formula; symmetry; system; method; calculated band gap Eg [eV]; measured
O₄SiSn; No. 65; -; HSE03; 3.69; -
half-Heusler HfPtGe; F-43m; -; GW (G0W0 from PBEsol); 1.46; -
BaClF; No. 129; in the SrFCl lattice; HSEsol; 6.18; -
rhombohedral AlF₃; -; P = 2.5 GPa; HSE06 hybrid DFT; 10.56; AlF3 (R-3c) at ambient pressure: band gap 11.0 eV (approximate value)
rutile O₂Ru; -; uniaxial strain ∥ [001]: -1%; DFT (PBEsol); 0.00; unstrained O2Ru (P42/mnm): band gap 0 eV (a metal, no gap)
Mg3ZnO4; I4/mmm; -; DFT (PBEsol); 2.49; -
B1 CZr; -; P = 4 GPa; r2SCAN meta-GGA; 0.00; -
delafossite AlCuO₂; No. 166; -; DFT-LDA; 2.12; -
L12 Pd₃Ti; -; uniaxial strain ∥ [001]: +0.8%; r2SCAN meta-GGA; 0.00; -
antifluorite Li2Te; Fm-3m; -; HSE06@PBE; 3.10; -
PtS; P42/mmc; -; DFT (PBEsol); 0.46; band gap 0.64 eV (thermal gap)
AlHSiSr; No. 156; -; GW (G0W0 from PBE); 0.97; band gap 0.63 eV (powder, optical absorption)
BInN₂; No. 115; -; DFT-LDA; 0.91; -
AsKZn; No. 194; uniaxial strain ∥ [0001]: +1.5%; LAK; 1.10; -
zinc-blende ZnS; F-43m; -1.5% biaxial strain in the (001) plane; WC; 2.08; unstrained ZnS (sphalerite, F-43m): band gap 3.6 eV (at Γ)
Ga₃Nb; No. 139; -; optB88-vdW; 0.00; -
rock-salt CaTe; -; -1% (111) biaxial strain; PBE+rVV10L; 1.39; unstrained CaTe (Fm-3m): optical gap 4.1 eV
AuCs; No. 221; -1.2% (110) biaxial strain; TASK; 2.41; unstrained AuCs (CsCl type, Pm-3m): optical gap 2.6 eV (298 K)
hcp Ag; No. 194; P = 4.5 GPa; PBE+rVV10L; 0.00; Ag (Fm-3m) at ambient pressure: band gap 0 eV (a metal, no gap)
rock-salt CaS; -; uniaxial strain ∥ [001]: +1%; PBE0@PBE; 4.20; unstrained CaS (cubic, Fm-3m): band gap 4.52 eV (single crystal, indirect, optical absorption)
C₄HfTi₃; No. 221; -; r2SCAN meta-GGA; 0.00; -
NiSbY; No. 216; P = 4.5 GPa; B3LYP; 0.98; -
Al₂As₂GaP; No. 156; -; HSE06@PBE; 1.92; -
TiSiN; I-4m2; -; DFT-LDA; 0.00; -
Al₃Ti; No. 139; in the VAl₃ lattice; r2SCAN meta-GGA; 0.00; unstrained Al3Ti (phase not stated): band gap 0 eV (metallic, no gap)
rock-salt TaC; Fm-3m; -; SCAN; 0.00; -
SrSi2; P-3m1; -; r2SCAN meta-GGA; 0.00; SrSi2 (P4332): band gap 0.04 eV (polycrystal, electrical transport)
w-AlN; -; +2% (0001) biaxial strain; GW (G0W0 from PBEsol); 5.37; unstrained AlN (2H, P63mc): band gap 6.2 eV (300 K)
AgPtRuTa; No. 216; -; AM05; 0.00; -
half-Heusler GePtTi; No. 216; P = 12 GPa; r2SCAN+SOC; 1.00; -
PS₄Sb; No. 82; -; HSE06@PBE; 1.01; -
rock-salt BrNa; -; +1% (111) biaxial strain; GLLB-SC; 7.78; unstrained BrNa (NaCl structure, Fm-3m): band gap 7.5 eV